[HSE06] orthorhombic AgLa2Tb (space group Imm2) (remark: not the ground state): theoretical electronic band gap = 0.00 eV
[HSE06] wolframite-type NiMoO4 (space group P2/c), -1% biaxial strain in the (001) plane: theoretical electronic band gap = 2.99 eV [lab value: unstrained NiMoO4 (P2/c): band gap = 1.7 eV (polycrystal, 295 K, optical reflectance edge)]
[mTASK] cubic Ba2GaO6V (space group Fm-3m): theoretical electronic band gap = 2.37 eV
[PBEsol] monoclinic N4SnY2Zn (space group Pm) (remark: doubtful: the gap is so narrow that the bands may be crossed or inverted): theoretical electronic band gap = 0.12 eV
[HSE06] tetragonal silver tetrathiophosphate (space group I-42m): theoretical electronic band gap = 2.21 eV [lab value: Ag3PS4 (Pmn21): band gap = 2.43 eV (powder, diffuse reflectance)]
[MN12-SX] rock-salt gallium(III) arsenide (space group Fm-3m): theoretical electronic band gap = 0.00 eV [lab value: GaAs (F-43m): band gap = 1.5 eV (0 K)]
[HSE06] RhNiAl2 (space group Fm-3m): theoretical electronic band gap = 0.00 eV
[HSE06+D3(BJ)] C6H14Cl2N2O2Zn (space group P-1), at 3 GPa: theoretical electronic band gap = 5.61 eV
[HSE06] tetragonal Cl4Li2Mn (space group I-42m), +1.6% biaxial strain in the (001) plane: theoretical electronic band gap = 5.68 eV
[r2SCAN] AgInTe2 (space group P3m1): theoretical electronic band gap = 0.00 eV [lab value: AgInTe2 (chalcopyrite, I-42d): band gap = 0.96 eV]
[GW (G0W0 from HSE06)] trigonal PtS8Se2Sn4 (space group P3m1): theoretical electronic band gap = 1.35 eV
[TASK] orthorhombic AlGa4InN6 (space group Cmmm), -0.8% uniaxial strain along [001]: theoretical electronic band gap = 1.37 eV
[mBEEF] In6Te2S (space group C2/m): theoretical electronic band gap = 0.00 eV
[r²SCAN+rVV10] trigonal Al6CuNi3 (space group P3m1): theoretical electronic band gap = 0.00 eV
[HSE12s] tetragonal Ge3Nb5 (space group I4/mcm): theoretical electronic band gap = 0.00 eV [lab value: band gap = 0 eV (a metal, no gap)]
[HSEsol] ScSH (space group P-6m2): theoretical electronic band gap = 1.55 eV